Computed values

Sn4Se7S (R3m, rhombohedral) by rev-vdW-DF2 → energy relative to the composition-weighted average of SnS2 and SnSe2 in their Fd-3m forms 2.408 meV/atom
Ti4RhIn (P4/mmm, tetragonal) by DFT-HSE06 (remark: doubtful: it relaxed to a cell whose proportions differ from the given one's by over 8%) → N(E) within ~0.2 eV of E_F 0.268 states/eV per atom
Ag2Cu2TiTe4 (I-42m, tetragonal) by PET-MAD-S 1.6 (machine-learned potential) (remark: without LO-TO splitting) → highest-frequency Γ mode without LO–TO splitting 267 1/cm
Hg2Cd3S2Te3 (Imm2, orthorhombic) by PET-MAD-S 1.6 (machine-learned potential) → B_0 45 GPa
Ba2CaRuO6 (I4/m) by PBEsol+DMFT (remark: not the ground state) → calculated energy band gap 0.00 eV
CsK2Nb3O9 (P3m1) by LAK (remark: doubtful: it includes the strain energy of another functional's geometry) → formation enthalpy -2.80 eV/atom
TiSn2S4Se2 (P-3m1) by DFT-HSE06 → calculated energy band gap 1.05 eV
GaAlB2N4 (Amm2) by DFT-r2SCAN → cell parameter a 2.813 Å, length of lattice vector b 5.621 Å, lattice parameter c 8.345 Å, density 4.389 g/cc, mean nearest-neighbour (NN) spacing 1.696 Å, minimum distance from Ga to its nearest neighbors 1.885 Å
Zn2SeTe (P4/mmm, tetragonal) by DFT-PBEsol → Debye temperature Θ_D from the average sound velocity 272.9 K
NaO3 (P21), -0.5% uniaxial strain along [001] by PET-OMat-S (machine-learned potential) → cell volume per atom 14.1 Å³ per atom; vs expt.: unstrained NaO3 (Imm2): volume 13.33 Å³/atom (diffraction)
CsKGa2S4 (I422, tetragonal) by r²SCAN-L → electron effective mass 0.48 mₑ
SiGe2S6 (Fdd2) by DFT-PBEsol → lowest optical phonon frequency at Γ (imaginary shown as negative) 32.26 1/cm, mean electronic dielectric constant ε_∞ 4.639, mean long-wavelength refractive index 2.154
MoPt4 (I4/m, tetragonal), -1% (001) biaxial strain by DFT-PBEsol → lowest optical phonon frequency at Γ (imaginary shown as negative) 122.7 1/cm
Fr5CuO2Te (P4/mmm, tetragonal) by DFT-r2SCAN (remark: doubtful) → directionally averaged hole effective mass (harmonic mean) 2.275 mₑ
MoZnAl2 (I-4m2, tetragonal) by DFT-r2SCAN → formation enthalpy -0.30 eV/atom
MgAl2Se4 (R-3m, rhombohedral) by DFT (LDA) (remark: doubtful: it includes the strain energy of another functional's geometry) → relative energy vs. the P-42m polymorph -1.77 meV/atom